When the Mn-Fe-Pd-Ni compound MnFe₂Pd₃Ni₆ (Pm, No. 6) is calculated with PET-OMat-S (machine-learned potential), the volume is 12.4 Å³ per atom.

We ran MACE-MPA-0 (machine-learned potential) on ordered Cd₀.₈Zn₀.₂Te (Imm2, No. 44) and found that its volume is 35.3 Å³ per atom.

When InGa₅Al₂P₈ (indium gallium aluminum phosphide) (I-4, No. 82) is calculated with GGA-PBEsol, the volume is 20.8 Å³ per atom.

We ran GGA-PBE on MgCdZnS2O (Cmc21) and found that its volume is 19.0 Å³ per atom.

When the Mn-Fe-Co compound MnFe₂Co₂ (Immm, No. 71) is calculated with MEAM (force field), the volume is 11.6 Å³ per atom.

We ran GGA-PBEsol on Cd₆Se₂STe₃ (P31m, No. 157) and found that its volume is 30.4 Å³ per atom.

We ran GGA-PBE on Mg₂SnZnO₄ (magnesium tin zinc oxide) (P4/mmm, No. 123) and found that its volume is 12.0 Å³ per atom.

When NbVO₅ (niobium vanadium oxide) (Cm, No. 8) is calculated with r²SCAN+rVV10, the volume is 13.0 Å³ per atom.

We ran GGA-PBEsol on SiC₃ (P-4m2, No. 115) and found that its volume is 8.0 Å³ per atom.

When ordered Mg₀.₅Zn₀.₅O (P3m1, No. 156) is calculated with GGA-PBEsol, the volume is 11.8 Å³ per atom.

When the Cr-Au compound CrAu₄ (I4/m, No. 87) is calculated with CHGNet 0.3.0 (machine-learned potential), the volume is 17.5 Å³ per atom.

When YInO3 (C2/m) is calculated with SevenNet-0 (machine-learned potential), the volume is 14.6 Å³ per atom. As measured, YInO3 (P63cm) has a volume of 13.86 Å³/atom (diffraction).

We ran GGA-PBE on Cs₂Se₃ (cesium selenide) (Cmc2₁, No. 36) and found that its volume is 40.4 Å³ per atom. When it is measured, the volume is 37.86 Å³/atom (diffraction).

We ran PET-OMAD-S+D3(BJ) (machine-learned potential) on Pt₃S₂Se₄ (C2/m, No. 12) and found that its volume is 17.9 Å³ per atom.

When Rb₅H₄Cl (I4/mmm, No. 139) is calculated with PET-OMat-S (machine-learned potential), the volume is 34.9 Å³ per atom.

We ran PET-OMat-S+D3(BJ) (machine-learned potential) on Cu3TaTe2Se2 (Cmm2) and found that its volume is 23.1 Å³ per atom.

We ran GGA-PBEsol on ordered Mg₀.₅Cd₀.₅S (Cm, No. 8) and found that its volume is 23.6 Å³ per atom.

We ran MACE-MPA-0+D3(BJ) (machine-learned potential) on HfSn₂Se₆ (hafnium tin selenide) (C2/m, No. 12) and found that its volume is 25.3 Å³ per atom.

When Nb₅Te₄ (niobium telluride) (I4/m, No. 87) is calculated with GGA-PBEsol, the volume is 21.3 Å³ per atom. Experimentally, it has a volume of 21.63 Å³/atom (diffraction).

When B20 CoSi (P2₁3, No. 198) is calculated with vdW-DF-cx, the volume is 10.7 Å³ per atom.

When ordered Zr₀.₅Ti₀.₅Si (Pmc2₁, No. 26) is calculated with GGA-PBEsol, the volume is 16.0 Å³ per atom.

When B3 AlP is calculated with PBE+D3(BJ), the volume is 20.3 Å³ per atom.

We ran MACE-MPA-0 (machine-learned potential) on LaCeO₂Te (I4mm, No. 107) and found that its volume is 21.7 Å³ per atom.

When ZnHg3Cd4Te8 (C2) is calculated with PET-OMat-S (machine-learned potential), the volume is 35.7 Å³ per atom.

When the Pt-Hg-Ga-Pb compound PtHg₂GaPb₂ (R-3m, No. 166) is calculated with SevenNet-0 (machine-learned potential) (remark: doubtful: it relaxed to a cell whose proportions differ from the given one's by over 8%), the volume is 26.7 Å³ per atom.

When Hf₂MoWO₁₀ (hafnium molybdenum tungsten oxide) (Cm, No. 8) is calculated with GGA-PBEsol, the volume is 13.5 Å³ per atom.

We ran DFT-LDA on PbZrO₃ (lead zirconium oxide) (P4mm, No. 99) and found that its volume is 14.1 Å³ per atom. As measured, PbZrO3 (Pbam) has a volume of 14.25 Å³/atom (300 K, diffraction).

We ran r²SCAN on the Sr-Ca-In-Bi compound Sr₇CaIn₂Bi₂ (Fmm2, No. 42) and found that its volume is 40.2 Å³ per atom.

When NaSbTe2 (C2/m) is calculated with DFT-LDA, the volume is 29.6 Å³ per atom.

When Cs2NaBr3 (P-3m1) is calculated with GGA-PBEsol, the volume is 38.9 Å³ per atom.

When LaCo₂Ge (lanthanum cobalt germanide) (R-3m, No. 166) is calculated with PET-OMat-S (machine-learned potential), the volume is 18.3 Å³ per atom.

We ran MACE-MPA-0 (machine-learned potential) on AlBSbAs (Pm, No. 6) and found that its volume is 20.9 Å³ per atom.